CaGa2Al2 (I4/mmm): calculated and measured properties

### Volume
| source | value | notes |
|---|---|---|
| r²SCAN | 19.7 Å³/atom | calculated |
| GGA-PBE | 20.22 Å³/atom | calculated |
| experiment | 20.16 Å³/atom | diffraction |